Simulation summary

Ta4CrMo5C4N6 (space group Cm) (middle pair) was studied in PBEsol+DMFT, where its maximum PM-phase persistent d-shell moment equals 1.789 Bohr magnetons and its maximum instantaneous local moment of a d shell equals 2.497 Bohr magnetons.

orthorhombic Ir₃Ru₂NiBa₃As₆ (space group #22) was studied in PET-OMat-S (machine-learned potential), where its E_f equals -0.7 eV atom⁻¹.

Within PBEsol, a nickel dopant on a rhodium site (NiRh) in hexagonal Mg₂RhSn intermetallic (space group #194) (site fraction 1/8) is found to have an energy of substitution of 0.7 eV.

A zirconium dopant on a palladium site (ZrPd) in orthorhombic palladium diselenide (space group #61) (site fraction 1/8) was studied in MS1 (remark: doubtful: it includes the strain energy of another functional's geometry), where its energy of substitution equals -1.6 eV.

Within r2SCAN, a bromine dopant on a tellurium site (BrTe) in rhombohedral LaYBiTe (lanthanum yttrium bismuth telluride) (space group #160) (site fraction 1/7) is found to have a DOS within ~0.4 eV of EF of 0.494 states/eV per atom.

Within MS0, Ag substituting for Pt in BaTiPt (space group P4/nmm) (1 in 8) is found to have a DOS within ~0.4 eV of EF of 1.098 states/eV per atom.

Within PET-OMAD-S (machine-learned potential), a tin dopant on an antimony site (SnSb) in tetragonal HfTiSb (hafnium titanium antimonide) (space group #129) (site fraction 1/8) is found to have an energy of substitution of 0.4 eV.

rhombohedral SnLu₄Ge₃O₁₄ (space group #166) was studied in HSE06, where its calculated Eg equals 5.0 eV.

The (100) surface of orthorhombic GeSi₅ (space group #31) (film thickness: 7.7 Å, termination: H) was studied in SCAN, where its conduction band minimum below the vacuum level equals 3.4 eV.

A neutral copper-on-tellurium antisite defect (CuTe) in orthorhombic Cu₂Rb₂STe (space group #38) (cell size N_atoms = 36) was studied in r2SCAN, where its net μ_spin per cell equals 1 Bohr magnetons and its largest atomic spin magnetic moment equals 0.110 Bohr magnetons.

Within r2SCAN, a neutral vacant radium site (VRa) in tetragonal RaLi₂GeSe₄ (space group #121) (cell size N_atoms = 32) is found to have a calculated largest energy gap near the Fermi level of 1.967 eV and a calculated energy gap between occupied and unoccupied states of 0.000 eV.

Within PBEsol, a neutral vacant gallium site (VGa) in orthorhombic Ga₂In₅P₂As₅ (space group #44) (28-atom supercell, elemental reference states) is found to have a ΔEf of 3.4 eV.

monoclinic Pd₅Na₁₀S₉O (space group #8) (closely spaced impurity pair) was studied in vdW-DF-cx (remark: doubtful: it includes the strain energy of another functional's geometry), where its pairwise interaction energy ΔE_int (positive = repulsive) equals -0.335 eV.

Measurements on VO2 (P21/c) find a formation enthalpy of -713.8 kJ/mol (298 K, Kubaschewski thermochemical tables). Within HSE06, tetragonal vanadium dioxide (space group #87) (remark: doubtful: it includes the strain energy of another functional's geometry) is found to have an E_f of -2.5 eV atom⁻¹.

Within HSE06, a neutral vacant oxygen site (VO) (site 5 of 10) in triclinic NbSeO₅ (space group #1) (28-atom supercell, elemental reference states) (remark: doubtful: it includes the strain energy of another functional's geometry) is found to have a ΔEf of 0.3 eV.

Ga substituting for Nb in Nb2O5 (space group P-1) (1 in 8) was studied in HSE06 (remark: doubtful: it includes the strain energy of another functional's geometry), where its energy of substitution equals 8.0 eV.

rhombohedral Sc₄Au₃In intermetallic (space group #166) was studied in r2SCAN, where its calculated Eg equals 0.0 eV.

A neutral Cu-on-Pt antisite in WPt4Cu3 (space group C2/m) (32-atom cell) was studied in HISS, where its DOS within ~0.4 eV of EF equals 0.293 states/eV per atom.

A neutral Rh vacancy in Cr2RhN (space group P-6m2) (36-atom cell) was studied in r2SCAN, where its DOS within ~0.4 eV of EF equals 0.928 states/eV per atom.

A nickel dopant on a vanadium site (Ni_V) (12-fold site) in tetragonal V₃B₂ (vanadium boride) (space group #127) (16.7% Ni doping) was studied in r2SCAN-L, where its DOS within ~0.4 eV of EF equals 0.607 states/eV per atom.

Cl substituting for S (site 1 of 3) in Pb5SnS3Se3 (space group Pmm2) (1 in 12) was studied in r2SCAN, where its lattice parameter a equals 4.287 Å, its cell parameter along the b axis equals 6.089 Å, its c-axis lattice parameter equals 12.85 Å, its average distance from the dopant site to its 6 nearest neighbors equals 3.157 Å and its volumetric strain based on volume per atom equals 0.248 %.

A neutral vacant niobium site (VNb) in orthorhombic TiNb₂Ge₆ (titanium niobium germanide) (space group #21) (cell size N_atoms = 36) was studied in SCAN, where its DOS within ~0.4 eV of EF equals 0.353 states/eV per atom.

A barium dopant on a strontium site (BaSr) in tetragonal SrCuCrAs₂ (strontium copper chromium arsenide) (space group #119) (site fraction 1/5) was studied in PBEsol, where its energy of substitution equals -0.1 eV.

A neutral thallium-on-potassium antisite defect (TlK) in monoclinic KTlS (potassium thallium sulfide) (space group #11) (36-atom supercell, elemental reference states) was studied in r2SCAN, where its ΔEf equals 1.5 eV.

Within r2SCAN+rVV10, the (101̄1) surface of trigonal Ni₂H (nickel hydride) (space group #164) (t_film = 9.6 Å) is found to have a DOS within ~0.2 eV of EF of 0.873 states/eV per atom, a spin polarization ratio near the Fermi energy of -60.91 % and a largest atomic spin magnetic moment of 0.814 Bohr magnetons.

Within r2SCAN, the (001) surface of Nb2B3 (space group Cmcm) (9.3 Å film) is found to have a DOS within ~0.2 eV of EF of 0.285 states/eV per atom.

Within PET-OMat-S+D3(BJ) (machine-learned potential), a sheet of HfZr2S3Se3 (space group Cm) (1 layer) is found to have a cleavage energy Ecl of 0.4 J/m^2.

A neutral vacant oxygen site (VO) (site 2 of 3) in monoclinic lutetium pyrogermanate (space group #12) (cell size N_atoms = 33) was studied in r2SCAN, where its largest host-atom relaxation distance equals 0.256 Å.

Bi substituting for V in Zn3V2O8 (space group Cmce) (1 in 4) was studied in r2SCAN, where its lattice parameter a equals 6.133 Å, its cell parameter along the b axis equals 11.73 Å, its c-axis lattice parameter equals 8.334 Å, its average distance from the dopant site to its 4 nearest neighbors equals 2.012 Å and its volumetric strain based on volume per atom equals 4.127 %.

A nitrogen dopant on an oxygen site (NO) (3-fold site) in orthorhombic barium zincate (space group #62) (site fraction 1/16) was studied in HSE06 (remark: doubtful), where its calculated largest energy gap near the Fermi level equals 1.943 eV.

tetragonal Tl₂HgSnTe₄ (thallium mercury tin telluride) (space group #121) was studied in r2SCAN, where its c44 equals 11.83 GPa, its isotropic Poisson ratio (VRH) equals 0.280, its aggregate compressional wave velocity VP equals 2.252 km s⁻¹, its S-wave velocity of the polycrystalline material equals 1.245 km s⁻¹ and its θD from elastic constants equals 127.6 K.

The (11-20) surface of Sc2In2S (space group R-3m) (7.0 Å film) was studied in PBEsol, where its E_surf equals 1.0 J/m^2.